{"compound": "tetragonal yttrium orthoniobate", "space_group": "P-4m2", "system": "P = 3 GPa", "method": "revPBE", "mean atomic volume [A^3/atom]": 11.9, "experiment": "YNbO4 (C2/c) at ambient pressure: volume 12.36 Å³/atom (diffraction)"}
{"compound": "hexagonal zinc(II) sulfide", "space_group": "P6_3/mmc", "system": "input structure in space group P63/mmc", "method": "PBE+D3(BJ)", "mean atomic volume [A^3/atom]": 21.9, "experiment": "ZnS (10-layer polytype, P63mc): volume 19.76 Å³/atom (diffraction)"}
{"compound": "orthorhombic TiZrSr2O6", "space_group": "Pmm2", "method": "MACE-MPA-0 (machine-learned potential)", "mean atomic volume [A^3/atom]": 13.8}
{"compound": "tetragonal PbCs2GeCl6", "space_group": "P4/mmm", "method": "PBE", "mean atomic volume [A^3/atom]": 34.2}
{"compound": "Ti4O5", "space_group": "I4/m", "system": "at 12 GPa", "method": "GFN1-xTB (tight binding)", "mean atomic volume [A^3/atom]": 9.3}
{"compound": "GeSi2O6", "space_group": "C222", "system": "+1% uniaxial strain along [010]", "method": "PET-MAD-S 1.6+D3(BJ) (machine-learned potential)", "mean atomic volume [A^3/atom]": 14.5}
{"compound": "trigonal Al2GaIn3N6", "space_group": "P3m1", "system": "under biaxial strain of -1.2% in the (11-20) plane", "method": "PET-OMat-S (machine-learned potential)", "mean atomic volume [A^3/atom]": 13.3}
{"compound": "cubic barium titanium oxide", "method": "r²SCAN", "mean atomic volume [A^3/atom]": 12.8, "experiment": "volume 12.87 Å³/atom (diffraction)"}
{"compound": "orthorhombic NiCoGeSi", "space_group": "Pmn2_1", "method": "PBE", "mean atomic volume [A^3/atom]": 12.8}
{"compound": "half-Heusler BiCuMg", "system": "under biaxial strain of +0.75% in the (110) plane", "method": "r²SCAN", "mean atomic volume [A^3/atom]": 21.6}
{"compound": "Li2Be2CTe", "space_group": "P4mm", "system": "at 20 GPa", "method": "PET-OMat-S (machine-learned potential)", "mean atomic volume [A^3/atom]": 10.5}
{"compound": "Li", "space_group": "Im-3m", "method": "PBE", "remark": "doubtful: the k-mesh, or the interpolation on it, may be too coarse", "mean atomic volume [A^3/atom]": 20.3, "experiment": "volume 21.05 Å³/atom (20 K, diffraction)"}
{"compound": "rhombohedral Cd2PI", "space_group": "R3m", "system": "under biaxial strain of +0.75% in the (0001) plane", "method": "PBE+D3(BJ)", "mean atomic volume [A^3/atom]": 31.4}
{"compound": "gallium(III) antimonide", "system": "ε_[111] = -1.5%, uniaxial", "method": "LDA", "mean atomic volume [A^3/atom]": 27.4}
{"compound": "monoclinic RbH2PO3Te", "space_group": "Cm", "method": "MACE-MPA-0 (machine-learned potential)", "mean atomic volume [A^3/atom]": 19.1}
{"compound": "ilmenite-type NiMnO3", "space_group": "R-3", "system": "ε_[1-100] = +4.5%, uniaxial", "method": "PBE", "remark": "not the ground state", "mean atomic volume [A^3/atom]": 9.9}